First-principles data

Q: What does r2SCAN+SOC give for the (110) surface of Ta<sub>5</sub>Ru intermetallic (P4/mmm) (9.1 Å film)?
A: The theoretical band gap is 0.00 eV.

Task: estimate the HSEsol result for perovskite zinc metagermanate (Pnma).
Answer: theoretical band gap 3.95 eV

Q: What does mBEEF give for TiNb<sub>5</sub>Rh<sub>4</sub>Cu<sub>4</sub>Al<sub>2</sub> (Fmm2)?
A: The theoretical band gap is 0.00 eV.

Task: estimate the DFT-r2SCAN result for the (010) surface of BeHg5Te6 (Cm) (20.2 Å film).
Answer: theoretical band gap 0.62 eV

Task: estimate the optB88-vdW result for the ilmenite-type zinc metasilicate (11-20) surface (R-3) (9.5 Å film).
Answer: theoretical band gap 3.08 eV

Task: estimate the PBE0@PBE result for hafnium zirconate (Pc).
Answer: theoretical band gap 6.68 eV

Task: estimate the DFT-HSE06 result for the (100) surface of YMnGe (P4/nmm) (11.8 Å film).
Answer: theoretical band gap 0.00 eV

Task: estimate the DFT-r2SCAN result for the K<sub>2</sub>CdSbH (010) surface (P2<sub>1</sub>/m) (4.8 Å film).
Answer: theoretical band gap 1.88 eV

Q: What does DFT-HSE06 give for the (110) surface of V<sub>8</sub>Ir intermetallic (I4/mmm) (12.6 Å film)?
A: The theoretical band gap is 0.00 eV.

Q: What does N12-SX give for MgTiN2 (R-3m)?
A: The theoretical band gap is 1.29 eV.

Q: What does DFT-PBEsol give for Cu<sub>2</sub>Sn<sub>2</sub>As<sub>2</sub>PSb (P1)?
A: The theoretical band gap is 0.00 eV.

Task: estimate the r2SCAN+SOC result for the Ca<sub>2</sub>Sc<sub>2</sub>Sb<sub>2</sub>P (100) surface (I4/mmm) (12.1 Å film).
Answer: theoretical band gap 0.00 eV

Task: estimate the DFT-PBEsol result for the (110) surface of Co2ZnSi (Fm-3m) (3.9 Å film).
Answer: theoretical band gap 0.00 eV

Task: estimate the SOGGA result for the (10-10) surface of titanium iridium germanide Ti<sub>3</sub>Ir<sub>2</sub>Ge<sub>3</sub> (P-62m) (6.1 Å film).
Answer: theoretical band gap 0.00 eV

Task: estimate the DFT (LDA) result for the (110) surface of half-Heusler HfRhAs (F-43m) (12.7 Å film).
Answer: theoretical band gap 0.00 eV

Task: estimate the DFT-HSE06 result for the uranium(V,VI) oxide (100) surface (Cmmm) (10.4 Å film) (remark: doubtful).
Answer: theoretical band gap 1.24 eV
In experiments on U3O8 (Amm2), the band gap is 1.89 eV (film, UV-vis spectroscopy).

Q: What does HSE12s give for a (101) film of calcium germanide CaGe<sub>3</sub> (about 13 Å thick, with Si for the outermost Ge)?
A: The theoretical band gap is 0.00 eV.

Q: What does DFT-HSE06 give for the (10-10) surface of cesium scandium cobalt bromide Cs<sub>2</sub>ScCoBr<sub>6</sub> (P-3m1) (13.1 Å film)?
A: The theoretical band gap is 2.12 eV.

Task: estimate the r2SCAN+rVV10 result for Sn2NiF6 (P-3).
Answer: theoretical band gap 2.79 eV

Task: estimate the HSE06+D3 result for a sheet of TaS2H (R3m) (4 layers).
Answer: theoretical band gap 2.85 eV

Task: estimate the HSE06@PBE result for In<sub>4</sub>AlGaP<sub>4</sub>Sb<sub>2</sub> (Cm).
Answer: theoretical band gap 1.12 eV

Task: estimate the DFT-HSE06 result for the (11-20) surface of Zr2Nb2C3 (R-3m) (6.4 Å film).
Answer: theoretical band gap 0.00 eV

Q: What does DFT-HSE06 give for the (101) surface of Ca5PdAg4 (P4/mmm) (10.6 Å film)?
A: The theoretical band gap is 0.00 eV.

Task: estimate the DFT-PBEsol result for the (100) surface of K2CuNbS4 (Fddd) (5.5 Å film).
Answer: theoretical band gap 0.32 eV